Computed values

| Crystal | Symmetry | System | expt. | Theory | Remark | Result |
|---|---|---|---|---|---|---|
| SrGaSO2 | P4/mmm | on the lattice of SrFeSO2 | - | LDA | - | DOS within ~0.2 eV of E$_{F}$ 0.895 states/eV per atom |
| MnNi$_{3}$ | Pm-3m | - | saturation moment per atom = 1.02 μB (atomically ordered) | RPBE | - | total magnetic moment per atom 1.12 μB per atom |
| NaBiZrTiO$_{6}$ | Cm | - | - | GGA-PBE | - | unit cell dimension a 11.08 angstrom; b-axis length 5.632 angstrom; c lattice constant 5.773 angstrom; crystal density 4.676 g cm⁻³; average distance from each atom to its closest neighbor 1.983 angstrom; β angle of the conventional unit cell 112.9 degrees |
| Mn$_{2}$OS | P2$_{1}$/m | - | - | GGA-PBEsol | - | largest local spin magnetic moment μ$_{spin}$ 3.960 μ_B |
| IrCu$_{2}$Al | R3m | - | - | r²SCAN | - | formation energy -0.27 eV per atom |
| Hf$_{4}$CP$_{4}$ | I4/mmm | biaxially strained by -3.6% in the (001) plane | - | GGA-PBE | - | V/N 23.0 Å^3/atom |
| LaNdH6 | R-3m | +0.75% biaxial strain in the (0001) plane | - | LDA | - | V/N 9.7 Å^3/atom |
| ordered Ga$_{0.5}$Al$_{0.5}$P | P3m1 | at a pressure of 2 GPa | - | r²SCAN | - | change in cell volume -2.121 % |
| rock-salt PbTe | Fm-3m | - | band gap = 0.31 eV (rock salt, 300 K) | GGA-PBEsol | - | calculated band gap E$_{g}$ 0.63 eV |
| HgMg$_{2}$S$_{3}$ | P6$_{3}$mc | - | - | RPBE | - | formation energy -1.13 eV per atom |
| ordered In$_{0.5}$Al$_{0.5}$N | P3m1 | - | - | GGA-PBEsol | - | unit cell dimension a 3.312 angstrom; c lattice constant 10.84 angstrom; crystal density 5.477 g cm⁻³; average distance from each atom to its closest neighbor 1.971 angstrom; shortest N–X distance (X in the first shell) 1.873 angstrom; largest N–ligand distance in the first coordination shell 2.183 angstrom |
| Sc3InN4 | Pm-3m | at 15 GPa | - | MACE-MPA-0 (machine-learned potential) | without LO-TO splitting | highest-frequency Γ mode without LO–TO splitting 548 cm⁻¹ |
| Ga$_{2}$AlSb$_{3}$ | I-4m2 | - | - | PET-MAD-S 1.6 (machine-learned potential) | - | C$_{44}$ 35.96 GPa; isotropic Poisson ratio (VRH) 0.266; Vickers hardness predicted by an empirical model 4.149 GPa; polycrystalline longitudinal elastic wave velocity v$_{l}$ 4.130 km/s; aggregate shear-wave velocity V$_{S}$ 2.332 km/s; Debye characteristic temperature from elastic data 251.0 K |
| Ba$_{2}$PbGeF$_{12}$ | C2/m | - | - | PET-MAD-S 1.6 (machine-learned potential) | without LO-TO splitting | highest-frequency Γ mode without LO–TO splitting 628 cm⁻¹ |
| GeZn3O4 | P3m1 | - | - | MACE-MPA-0 (machine-learned potential) | - | formation energy -1.37 eV per atom |
| B$_{2}$AlP$_{2}$As | P3m1 | [0001] axis strained by +2.4%, remaining dimensions unchanged | - | PET-MAD-S 1.6 (machine-learned potential) | without LO-TO splitting | highest-frequency Γ mode without LO–TO splitting 713 cm⁻¹ |
| TiSn$_{2}$GeO$_{8}$ | P-1 | - | - | BLYP | doubtful: it includes the strain energy of another functional's geometry | formation energy -1.86 eV per atom |
| BiScO$_{3}$ | R3c | - | - | GGA-PBEsol | doubtful | shortest Bi–X distance (X in the first shell) 2.320 angstrom; largest Bi–ligand distance in the first coordination shell 2.468 angstrom |
| PbCdSe$_{2}$ | R3m | at a pressure of 4 GPa | - | PET-MAD-S 1.6 (machine-learned potential) | - | V/N 30.6 Å^3/atom |
| ScInGa$_{2}$O$_{6}$ | P-3m1 | - | - | SevenNet-l3i5+D3(BJ) (machine-learned potential) | - | V/N 11.4 Å^3/atom |
| InS | - | atomically thin sheet, in the InSe lattice | - | r²SCAN+D4 | - | calculated minimum direct energy gap 1.671 eV |
| Fe$_{2}$Co$_{3}$Ni$_{3}$ | Pmmm | biaxially strained by +1.5% in the (001) plane | - | MEAM (force field) | - | ΔE vs. the undeformed cell 4.274 meV per atom; half-trace of the in-plane stress tensor (compression negative) 3.950 GPa |
| ZnSnSeTe | R3m | - | - | GGA-PBE | - | electron effective mass m* 0.11 m_0 |
| h-BN | P63/mmc | +2% uniaxial strain along [1-100] | unstrained BN (P63/mmc): volume = 9.04 Å³/atom (diffraction) | GFN1-xTB (tight binding) | - | V/N 9.3 Å^3/atom |
| fluorite-type CoSi2 | Fm-3m | -3% biaxial strain in the (001) plane | - | AM05 | - | softest optical mode frequency at q = 0 (negative if unstable) 327.4 cm⁻¹ |
| cubic CaZrO$_{3}$ | Pm-3m | - | CaZrO3 (perovskite, Pnma): formation enthalpy = -1766.9 kJ/mol (298.15 K) | WC | - | formation energy -3.22 eV per atom |
| ZnSnO$_{3}$ | R32 | at a pressure of 15 GPa | - | PBE+D3(BJ) | - | V/N 10.9 Å^3/atom |
| Cd3In | Immm | -1.6% uniaxial strain along [100] | - | PW91 | - | calculated band gap E$_{g}$ 0.00 eV |
| LaVO3 | Pnma | +0.5% biaxial strain in the (001) plane | unstrained LaVO3 (Pnma): volume = 12.08 Å³/atom (diffraction) | GGA-PBE | - | V/N 12.3 Å^3/atom |
| ordered Hf$_{0.5}$Zr$_{0.5}$TaSi$_{2}$ | Pmm2 | - | - | GGA-PBEsol | - | calculated band gap E$_{g}$ 0.00 eV |
| YAlO3 | R-3c | - | - | GGA-PBE | - | softest optical mode frequency at q = 0 (negative if unstable) 25.56 cm⁻¹ |
| Mg5S2Se2Te | R3m | - | - | PET-OMat-S (machine-learned potential) | - | C$_{44}$ 13.10 GPa |